Simulation summary

## elemental silver, at 4.5 gigapascals
PET-OMAD-S (machine-learned potential) results
volume: 16 Å³/atom
observed: Ag (Fm-3m) at ambient pressure: volume = 16.87 Å³/atom (diffraction)

## alpha-tin (Fd-3m, no. 227), -0.5% biaxial strain parallel to (001)
r2SCAN results
volume: 35 Å³/atom
observed: unstrained Sn (Fd-3m): volume = 34.19 Å³/atom (diffraction)

## ZrC2 (P6/mmm)
PET-OMat-S (machine-learned potential) results
volume: 10 Å³/atom

## CuAl3 (I4/mmm, no. 139)
r2SCAN results
volume: 15 Å³/atom

## HfSiC2 (P-4m2, no. 115), +0.75% biaxial strain parallel to (001)
LAK results
volume: 13 Å³/atom

## cadmium metaarsenate (P-31m, no. 162), at 3 gigapascals
PET-OMat-S (machine-learned potential) results
volume: 11 Å³/atom
observed: CdAs2O6 (P-31m) at ambient pressure: volume = 10.91 Å³/atom (293 K, diffraction)

## ZnSe (P63/mmc)
optB88-vdW results
volume: 20 Å³/atom
observed: ZnSe (F-43m): volume = 22.55 Å³/atom (diffraction)

## hexagonal zinc telluride (P6_3mc, no. 186), uniaxial strain ∥ [0001]: +2.4%
LDA results
volume: 28 Å³/atom
observed: unstrained ZnTe (P63mc): volume = 27.59 Å³/atom (diffraction)

## D022 vanadium trialuminide, uniaxial strain ∥ [110]: +1.5%
r2SCAN+D3(BJ)-ATM results
volume: 14 Å³/atom

## Ta3Ag (Pm-3m)
PET-OMat-S (machine-learned potential) results
volume: 18 Å³/atom

## RuCuAl2 (P4/mmm, no. 123)
LDA results
volume: 13 Å³/atom

## gold
PBE results
volume: 18 Å³/atom
observed: volume = 16.96 Å³/atom (diffraction)

## purple plague (AuAl2)
EAM (force field) results
volume: 20 Å³/atom
observed: volume = 18.00 Å³/atom (diffraction)

## In2BAsSb2 (I-4m2)
LDA results
volume: 26 Å³/atom

## rhombohedral bismuth (R-3m, no. 166)
r2SCAN results
volume: 37 Å³/atom
observed: volume = 35.07 Å³/atom (78 K, diffraction)

## yttrium sulfide fluoride (R-3m, no. 166)
r2SCAN results
volume: 20 Å³/atom
observed: YSF (P63/mmc): volume = 19.75 Å³/atom (diffraction)

## Rh3Cu (P-6m2, no. 187)
PBEsol results
volume: 13 Å³/atom

## ZnO (F-43m)
PET-OMat-S (machine-learned potential) results
volume: 12 Å³/atom
observed: ZnO (P63mc): volume = 11.90 Å³/atom (298 K, diffraction)

## TaRuN (P4/nmm)
PET-OMat-S (machine-learned potential) results
volume: 12 Å³/atom

## 2H-gallium(III) arsenide
PET-OMat-S+D3(BJ) (machine-learned potential) results
volume: 23 Å³/atom
observed: GaAs (F-43m): volume = 22.59 Å³/atom (diffraction)

## niobium metal, uniaxial strain ∥ [110]: -1%
PBEsol results
volume: 17 Å³/atom
observed: unstrained Nb (Im-3m): volume = 18.56 Å³/atom (diffraction)

## galena (PbS) (Fm-3m)
PBEsol results
volume: 26 Å³/atom
observed: volume = 25.98 Å³/atom (200 K, diffraction)

## CdMgSe2 (P3m1, no. 156)
PBEsol results
volume: 27 Å³/atom

## CsO (Immm), +2.4% biaxial strain in the (001) plane
BLYP+D3 results
volume: 29 Å³/atom
observed: unstrained CsO (Immm): volume = 26.11 Å³/atom (diffraction)

## Zn2SSe (P-4m2, no. 115), +1.5% biaxial strain parallel to (001)
PBEsol results
volume: 21 Å³/atom

## iridium, -3% biaxial strain parallel to (001)
PET-OMat-S (machine-learned potential) results
volume: 14 Å³/atom
observed: unstrained Ir (Fm-3m): volume = 14.15 Å³/atom (diffraction)

## Sc2CuAu (P4/mmm, no. 123)
AM05 results
volume: 18 Å³/atom

## boron nitride (P-6m2, no. 187), -3% biaxial strain parallel to (0001)
LDA results
volume: 8 Å³/atom
observed: unstrained BN (F-43m): volume = 5.91 Å³/atom (diffraction)

## B2 ZnY (Pm-3m)
PBEsol results
volume: 22 Å³/atom
observed: volume = 22.56 Å³/atom (diffraction)

## GeSi3 (P3m1), +0.8% biaxial strain in the (0001) plane
PBEsol results
volume: 21 Å³/atom

## BaAlSiH (P3m1, no. 156)
PET-OMAD-S (machine-learned potential) results
volume: 20 Å³/atom

## wurtzite cadmium selenide (P6_3mc, no. 186)
PBE+D3 results
volume: 28 Å³/atom
observed: volume = 28.05 Å³/atom (diffraction)